crystal; space group; case; method; remark; result; measured
GaAlIn4P2As4; Cm; -0.75% biaxial strain in the (001) plane; LMBJ; -; calculated minimum direct energy gap 1.058 eV; -
rock-salt PbSe; Fm-3m; +3% shear strain between [110] and [001]; M11; -; calculated minimum direct energy gap 4.806 eV; unstrained PbSe (rocksalt, Fm-3m): smallest direct gap = 0.29 eV (300 K, direct)
ZnAlAsSe; R3m; -1% biaxial strain in the (0001) plane; GW (G0W0@r²SCAN); -; calculated minimum direct energy gap 2.717 eV; -
lithium peroxide; C2/m; -1.2% uniaxial strain along [010]; PBE0-1/3; -; calculated minimum direct energy gap 6.834 eV; unstrained LiO (P63/mmc): optical gap = 3.0 eV (powder, 295 K, UV/Vis diffuse reflectance)
Al3GaIn2N6; P31m; -; WC; -; calculated minimum direct energy gap 1.624 eV; -
Bi2CaSrLi2; P-3m1; on the lattice of Li2SrCaSb2; TASK; -; calculated minimum direct energy gap 1.936 eV; -
Ag3Cd2BiO6; C2/m; -1% biaxial strain in the (010) plane; LAK; doubtful: the gap is so narrow that the bands may be crossed or inverted; calculated minimum direct energy gap 0.159 eV; -
BeLiSb; P6_3mc; -; r²SCAN0; -; calculated minimum direct energy gap 2.486 eV; -
Li2CaMgBr4Cl2; P1; +2% uniaxial strain along [010]; r2SCAN; -; calculated minimum direct energy gap 5.358 eV; -
cristobalite-type boron arsenate; -; -2.4% biaxial strain in the (110) plane; LDA; -; calculated minimum direct energy gap 4.650 eV; -
Zn5CaAs4; P-3m1; -; MVS; -; calculated minimum direct energy gap 1.167 eV; -
chalcopyrite zinc silicon phosphide; -; +1.6% uniaxial strain along [100], other dimensions held; PBEsol; -; calculated minimum direct energy gap 1.148 eV; unstrained ZnSiP2 (chalcopyrite, I-42d): smallest direct gap = 2.98 eV (A transition, pseudodirect material)
BiYNa2Te4; P2/m; -1% biaxial strain in the (100) plane; evGW@r²SCAN; -; calculated minimum direct energy gap 2.473 eV; -
AcK2SbTe4; P2/m; -; PBEsol; -; calculated minimum direct energy gap 1.351 eV; -
Ge2BiGaSe5; Cm; -; HSE06; -; "calculated minimum direct energy gap 1.369 eV; directionally averaged hole effective mass (harmonic mean) 0.509 m₀"; -
Si5Sn; I-4m2; -; PBEsol; -; calculated minimum direct energy gap 0.202 eV; -